Calculated properties

compound & symmetry & system & measured & functional & remark & result \\
\hline
Rb2PdAgF6 & I4/mmm & -3% uniaxial strain along [001], other dimensions held & - & r2SCAN & - & DOS within ~0.2 eV of E_F 0.327 states/eV per atom; elastic strain energy 3.351 meV atom⁻¹; uniaxial stress (tension positive) -2.353 GPa \\
beta-NaS & - & -0.5% uniaxial strain along [0001] & - & PBE & - & average strain perpendicular to the loading direction 0.061 % \\
AgCu3O2 & R-3m, rhombohedral & - & - & r2SCAN & - & heat of formation -0.41 eV per atom \\
LiAuTe & P63/mmc, hexagonal & - & - & PBEsol & without LO-TO splitting & maximum zone-center phonon frequency (no LO-TO splitting) 204 cm⁻¹ \\
Au2ZnSnSe4 & Ama2, orthorhombic & - & - & HSE06 & - & calculated band gap 0.00 eV \\
ZrSSe & - & 2D slab, +1% biaxial strain in its plane & - & GFN1-xTB (tight binding) & - & electron band mass 1.15 m₀ \\
CrAsPO7 & P21 & - & - & PBE+U & - & maximum local spin moment 2.160 μ_B \\
tetragonal HfO2 & - & -1% uniaxial strain along [001] & unstrained HfO2 (P21/c): volume 11.53 Å³/atom (diffraction) & PET-OMat-S (machine-learned potential) & - & average volume per atom 11.2 Å^3/atom \\
Sc2InN3 & I4/mmm, tetragonal & - & - & PBE & - & calculated minimum direct band gap 0.576 eV \\
Na2CdSnSe4 & I-42m, tetragonal & - & - & MACE-MPA-0 (machine-learned potential) & - & average volume per atom 26.5 Å^3/atom \\
rock-salt CrN & - & - & - & PBEsol & not the ground state & net magnetic moment μ 0.93 μB/atom \\
H2HgSiO4 & Pm & - & - & MACE-MPA-0 (machine-learned potential) & - & average volume per atom 9.2 Å^3/atom \\
AuBiS2 & P-6m2 & - & - & PBEsol & - & harmonic mean of the directional hole effective masses 0.466 m₀ \\
Sc2ReO5 & P4/n, tetragonal & - & - & PBEsol & without LO-TO splitting & maximum zone-center phonon frequency (no LO-TO splitting) 806 cm⁻¹ \\
Na5LiSe6 & Amm2 & - & - & LDA & doubtful & heat of formation -0.88 eV per atom \\
GeTi2O6 & C2, monoclinic & - & - & PBEsol & - & average of the 4 shortest interatomic distances from the Ti site 1.812 Å \\
Hf3ZrN4 & Cmmm & at 3 GPa & - & PBE & - & d_max from N to its first coordination shell 2.300 Å; ΔV/V_0 -1.104 % \\
Ag3AuCu2Sn2 & Amm2, orthorhombic & -2.25% biaxial strain in the (001) plane & - & PBE+D3(BJ) & - & DOS within ~0.2 eV of E_F 0.259 states/eV per atom \\
CoNi2Si6 & Immm & -1.5% biaxial strain in the (001) plane & - & MACE-MPA-0 (machine-learned potential) & - & average volume per atom 13.0 Å^3/atom \\
NbMo3O8 & C2/m, monoclinic & - & - & PBEsol & without LO-TO splitting & maximum zone-center phonon frequency (no LO-TO splitting) 723 cm⁻¹ \\
Ta3Si & P42/n, tetragonal & +1.6% uniaxial strain along [001] & - & PBEsol & - & DOS within ~0.4 eV of E_F 0.579 states/eV per atom; elastic strain energy 3.013 meV atom⁻¹; uniaxial stress (tension positive) 3.732 GPa \\
Ir3Co & Cmmm, orthorhombic & +2.25% biaxial strain in the (001) plane & - & TPSS & - & net magnetic moment μ 0.00 μB/atom \\
nickeline (NiAs) & P63/mmc & at 10 GPa & NiAs (niccolite, P63/mmc) at ambient pressure: band gap 0 eV (metallic, no gap) & r2SCAN+rVV10 & - & calculated band gap 0.00 eV \\
paraelectric LiNbO3 & R-3c & -3% biaxial strain in the (0001) plane & - & PET-OMat-S (machine-learned potential) & - & elastic strain energy 17.18 meV atom⁻¹; average in-plane stress (tensile positive) -8.794 GPa \\
HfZr2TiSi8 & Amm2, orthorhombic & - & - & r2SCAN & - & cell parameter a 7.269 Å; b 3.643 Å; unit-cell parameter c 14.50 Å; ρ 5.480 g/cm^3; mean nearest-neighbour (NN) spacing 2.540 Å \\
hexagonal Na3Sb & P63/mmc & +1% uniaxial strain along [1-100] & - & vdW-DF-cx & - & elastic strain energy 0.134 meV atom⁻¹; uniaxial stress (tension positive) 0.383 GPa \\
GeSi2O6 & C2, monoclinic & +1.2% biaxial strain in the (010) plane & - & PBE & - & cell parameter a 8.908 Å; b 4.981 Å; unit-cell parameter c 5.653 Å; ρ 2.977 g/cm^3; mean nearest-neighbour (NN) spacing 1.657 Å; minimum first-shell coordination distance d_min of Si 1.638 Å \\
4H-SiC & - & +3% uniaxial strain along [0001] & - & PET-OMAD-S (machine-learned potential) & - & elastic strain energy 14.36 meV atom⁻¹; uniaxial stress (tension positive) 14.49 GPa \\
ThBiSe & P4/nmm, tetragonal & - & - & SevenNet-l3i5 (machine-learned potential) & - & lowest zone-center optical phonon frequency (negative if imaginary) 37.36 cm⁻¹ \\
HfTi2N3 & C2/m, monoclinic & - & - & PET-OMat-S (machine-learned potential) & - & lowest zone-center optical phonon frequency (negative if imaginary) 116.1 cm⁻¹ \\
Au2Cu2InAl & P-6m2, hexagonal & - & - & LDA & doubtful: it includes the strain energy of another functional's geometry & heat of formation -0.09 eV per atom \\
Ta2MoHg & Fm-3m, cubic & at 12 GPa & - & PBEsol & - & cell parameter a 6.431 Å; ρ 16.45 g/cm^3; mean nearest-neighbour (NN) spacing 2.785 Å; minimum first-shell coordination distance d_min of Ta 2.785 Å; d_max from Ta to its first coordination shell 2.785 Å; ΔV/V_0 -4.948 % \\